At the HSE level, tetragonal zinc telluride (P4<sub>2</sub>/mnm) (+3% shear strain between [110] and [001]) shows a theoretical bandgap energy of 2.21 eV. In the lab, unstrained ZnTe (F-43m) shows a band gap of 2.26 eV.
According to vdW-DF-cx, cubic MgCoIrSn (F-43m) (+3% biaxial strain in the (110) plane) has a theoretical bandgap energy of 0.00 eV.
According to HSE, trigonal Co<sub>6</sub>NiGe<sub>4</sub> (P3m1) has a theoretical bandgap energy of 0.00 eV.
According to PBEsol+SOC, quaternary Heusler MnRhCoSn (F-43m) has a theoretical bandgap energy of 0.00 eV.
According to HSE, tetragonal Ba<sub>2</sub>YFe<sub>3</sub>O<sub>8</sub> (P4/mmm) (-2.25% biaxial strain in the (100) plane, other dimensions held) has a theoretical bandgap energy of 0.00 eV.
According to BEEF-vdW, orthorhombic V<sub>6</sub>WFe (Amm2) has a theoretical bandgap energy of 0.00 eV.
At the r²SCAN level, NiAs-type niobium monosulfide (-1.5% uniaxial strain along [1-100]) shows a theoretical bandgap energy of 0.00 eV.
At the PBEsol+D3(BJ) level, Li2GeSe3 (Cm) (remark: doubtful: the gap is so narrow that the bands may be crossed or inverted) shows a theoretical bandgap energy of 0.02 eV.
At the HSE level, cubic Cu<sub>4</sub>As<sub>6</sub>N<sub>12</sub>O (I-43m) (at 12 GPa) shows a theoretical bandgap energy of 0.00 eV.
According to HSE, tetragonal silver thiophosphate (I-42m) (-2% biaxial strain in the (001) plane) has a theoretical bandgap energy of 2.22 eV. When unstrained Ag3PS4 (Pmn21) is measured, the band gap is 2.43 eV (powder, diffuse reflectance).
According to mBEEF, LuCoC2 (P4/nmm) has a theoretical bandgap energy of 0.00 eV. Experimentally, LuCoC2 (Amm2) has a band gap of 0 eV (a metal, no gap).
According to HSE, triclinic KAlSeS (P-1) (P-1 order with 43% unlike pairs) has a theoretical bandgap energy of 3.99 eV.
According to HSE, tetragonal MoIrCo<sub>3</sub>Ni<sub>3</sub> (P-4m2) has a theoretical bandgap energy of 0.00 eV.
According to HSE, Hf4AuGeC2 (P-6m2) (+3% biaxial strain in the (0001) plane) has a theoretical bandgap energy of 0.00 eV.
According to r2SCAN+D3(BJ), W3VS7Te (P3m1) (spins ferromagnetic) has a theoretical bandgap energy of 0.00 eV.
At the GW (G0W0 from HSE06) level, tetragonal LiAgCrO<sub>4</sub> (I-4) shows a theoretical bandgap energy of 4.62 eV.